Simulation summary

Task: estimate the r2SCAN result for SrLa2Cu6 (P6/mmm).
Answer: atomic volume 21 A^3/atom

Q: What does PBE give for CaNi2As2 (I4/mmm)?
A: The atomic volume is 17 A^3/atom.

Q: What does PBE give for CuAl4Sb3Te2 (C2)?
A: The atomic volume is 29 A^3/atom.

Task: estimate the PBE result for delta-yttrium dihydride.
Answer: atomic volume 12 A^3/atom
In experiments on it, the volume is 12.02 Å³/atom (diffraction).

Q: What does r2SCAN give for ThRuSi2 (Cmcm)?
A: The atomic volume is 18 A^3/atom.

Q: What does r2SCAN+rVV10 give for MgCd3Cl8 (R-3m)?
A: The atomic volume is 24 A^3/atom.

Task: estimate the LDA result for ReAlSi (P4/nmm).
Answer: atomic volume 13 A^3/atom

Task: estimate the PBE result for Cs2LiIr3Ga4 (I4/mmm).
Answer: atomic volume 28 A^3/atom

Q: What does r2SCAN give for ErGa2Al2 (I4/mmm)?
A: The atomic volume is 18 A^3/atom.

Task: estimate the r2SCAN+rVV10 result for CuSe2Cl (P2_1/c).
Answer: atomic volume 23 A^3/atom

Task: estimate the PBEsol result for BaRh2 (I4_1/amd).
Answer: atomic volume 23 A^3/atom

Q: What does r2SCAN give for CuAl3Te5 (P1)?
A: The atomic volume is 30 A^3/atom.